Al2Se3 (R-3c, no. 167) | LDA | calculated lowest direct band-gap energy E_dir 1.453 eV; vs lab value: Al2Se3 (defect wurtzite, P63mc): band gap = 3.1 eV (300 K)
LiTaO3 (R-3c, no. 167), biaxial ε∥ = +1.5%, (0001) plane | r2SCAN | calculated lowest direct band-gap energy E_dir 3.734 eV; vs lab value: unstrained LiTaO3 (R3c): smallest direct gap = 4.9 eV (298 K)
4H-SiC, biaxial ε∥ = +1%, (0001) plane | HSE06@PBE | calculated lowest direct band-gap energy E_dir 4.422 eV; vs lab value: unstrained SiC (3C, F-43m): smallest direct gap = 6.0 eV (298 K)
GaAl2As3 (P3m1), +0.8% uniaxial strain along [1-100] | GW (G0W0 from PBE) | calculated lowest direct band-gap energy E_dir 1.886 eV
double perovskite Cs2CuBiCl6 (Fm-3m), at 4 GPa | GLLB-SC | calculated lowest direct band-gap energy E_dir 3.383 eV
TiSiC2 (P3m1), on the lattice of NbSiC2 | HSE06 | calculated lowest direct band-gap energy E_dir 2.186 eV
BiInSe2Te, two-dimensional (2D) nanosheet | PBE0@PBE | calculated lowest direct band-gap energy E_dir 2.406 eV
MgZn3O4 (Pm) | PBE0@PBE | calculated lowest direct band-gap energy E_dir 3.868 eV; vs lab value: Mg0.25Zn0.75O (alloy, wurtzite, P63mc): band gap = 3.8 eV (film, 300 K, optical absorption)
SnAs2CSe5 (P3m1, no. 156) | HSE06 (remark: doubtful: the gap is so narrow that the bands may be crossed or inverted) | calculated lowest direct band-gap energy E_dir 0.204 eV
ordered In0.8Al0.2Sb (Imm2, no. 44) | PBEsol (remark: doubtful: the gap is so narrow that the bands may be crossed or inverted) | calculated lowest direct band-gap energy E_dir 0.036 eV
AgTaO3 (Pm-3m, no. 221) | GW (G0W0 from PBE) | calculated lowest direct band-gap energy E_dir 3.561 eV
Hg2Cd4Se5Te (P3m1, no. 156) | HSE06 | calculated lowest direct band-gap energy E_dir 0.214 eV
BaAl2HfO6 (P4/mmm, no. 123) | LDA | calculated lowest direct band-gap energy E_dir 2.426 eV
Bi2OSCl2 (P-4m2, no. 115) | PBEsol | calculated lowest direct band-gap energy E_dir 1.485 eV
PbCaHfSnO6 (F-43m, no. 216) | HSE06 | calculated lowest direct band-gap energy E_dir 4.862 eV
KAlF4 (I-4m2), on the lattice of KGaF4 | r2SCAN | calculated lowest direct band-gap energy E_dir 7.440 eV